Calculated properties

crystal  symmetry  system  measured  method  volume [Å³ per atom]
PbLa<sub>2</sub>SnO<sub>6</sub>  R3  -  -  LDA  16
SmScNi<sub>2</sub>Pb  P4<sub>2</sub>/mnm  -  -  PBE  20
Pb<sub>2</sub>SnSeTe<sub>2</sub>  Imm2  (010) biaxial strain, ε = -1.6%  -  r²SCAN  31
La8N4S3Se3  Pm  -1.5% biaxial strain in the (001) plane  -  PBEsol  24
Nb<sub>2</sub>BO  R-3m  -  -  MACE-MPA-0 (machine-learned potential)  12
Ca2LaGeP  P4mm  -  -  LAK  34
IrCu  P-6m2  -  -  PBE  14
2H-Si<sub>0.5</sub>Ge<sub>0.5</sub>  -  uniaxially strained by +1.2% along [11-20]  -  PBEsol  21
AuCl  I4/mmm  -  -  LDA  20
rutile-type RuO<sub>2</sub>  -  -  volume 10.46 Å³/atom (diffraction)  PBEsol  10
ZrCo<sub>2</sub>  Fd-3m  (001) biaxial strain, ε = +0.5%  unstrained ZrCo2 (Fd-3m): volume 13.89 Å³/atom (diffraction)  PBEsol  13
AuZn3  Pm-3m  -  AuZn3 (Pm-3n): volume 15.43 Å³/atom (diffraction)  r²SCAN  15
tetragonal perovskite BaTiO<sub>3</sub>  -  uniaxially strained by +0.5% along [001]  unstrained BaTiO3 (P4mm): volume 12.86 Å³/atom (diffraction)  PBEsol  13
Mo2FeB2  P4/mbm  -1% uniaxial strain along [100]  unstrained Mo2FeB2 (P4/mbm): volume 10.60 Å³/atom (diffraction)  PBEsol  10
BaSrNb<sub>2</sub>O<sub>6</sub>  P4/mmm  -  -  PBE  14
AlBN<sub>2</sub>  P-6m2  under an applied pressure of 3 GPa  -  PBE+D3  11
WPb2  P6422  -  -  PBE  23
ordered Zr<sub>0.25</sub>Ti<sub>0.75</sub>O<sub>2</sub>  P-4m2  (001) biaxial strain, ε = +2.4%  -  GFN1-xTB (tight binding)  11
MgZnO2  P3m1  +3% biaxial strain in the (0001) plane  -  LDA  12
CoV<sub>2</sub>S<sub>2</sub>Se<sub>2</sub>  Cm  (001) biaxial strain, ε = -0.5%  -  LDA  14
Cd2SSe  R-3m  -  -  r²SCAN  22
BaHfNi4Al6  P6/mmm  -2.4% biaxial strain in the (0001) plane  -  PBEsol  15
Ag<sub>2</sub>FCl  P4/mmm  -  -  LAK  19
Ta<sub>5</sub>Al<sub>2</sub>C<sub>3</sub>  R-3m  (0001) biaxial strain, ε = -1%  -  MACE-MPA-0 (machine-learned potential)  13